Calculated properties

| Crystal | Space group | Method | Result | experiment |
|---|---|---|---|---|
| CaZnF4 | I41/amd, tetragonal | hybrid DFT (HSE06) | optical dielectric constant 2.02; refractive index n 1.42; birefringence δ 0.035; normal-incidence reflectance below the band gap 0.030; clamped-ion polarisability 5.32 Å³ per formula unit | CaZnF4 (I41/a): refractive index 1.455 (at 589 nm, along c) |
| MnSe2O5 | C2/c, monoclinic | r²SCAN+U and HSE06 | optical dielectric constant 3.47; ionic contribution to the dielectric constant 6.55; refractive index n 1.86; birefringence δ 0.250; normal-incidence reflectance below the band gap 0.091; clamped-ion polarisability 12.3 Å³ per formula unit | - |
| ScF3 (scandium fluoride) | Pm-3m, cubic | hybrid DFT (HSE06) | optical dielectric constant 2.01; refractive index n 1.42; birefringence δ 0.000; normal-incidence reflectance below the band gap 0.030; clamped-ion polarisability 3.95 Å³ per formula unit | refractive index 1.4 (single crystal, refractometry at 589 nm) |
| BaSbAsO6 | P312, trigonal | DFT (r2SCAN) | optical dielectric constant 3.29; ionic contribution to the dielectric constant 6.67; refractive index n 1.81; birefringence δ 0.126; normal-incidence reflectance below the band gap 0.083; clamped-ion polarisability 13.7 Å³ per formula unit | - |
| BaEr2Si3O10 | P21/m, monoclinic | DFT (r2SCAN) | optical dielectric constant 3.05; ionic contribution to the dielectric constant 6.62; refractive index n 1.75; birefringence δ 0.026; normal-incidence reflectance below the band gap 0.074; clamped-ion polarisability 20.7 Å³ per formula unit | - |
| Na3AgO2 | Ibam, orthorhombic | hybrid DFT (HSE06) | optical dielectric constant 3.46; refractive index n 1.86; birefringence δ 0.119; normal-incidence reflectance below the band gap 0.090; clamped-ion polarisability 9.31 Å³ per formula unit | - |
| BaLaAlS4 | P21/m, monoclinic | hybrid DFT (HSE06) | optical dielectric constant 4.92; refractive index n 2.22; birefringence δ 0.070; normal-incidence reflectance below the band gap 0.143; clamped-ion polarisability 24.3 Å³ per formula unit | - |
| Ca5V3O12F (calcium fluorovanadate) | P-1, triclinic | hybrid DFT (HSE06) | optical dielectric constant 3.24; refractive index n 1.80; birefringence δ 0.023; normal-incidence reflectance below the band gap 0.082; clamped-ion polarisability 28.8 Å³ per formula unit | - |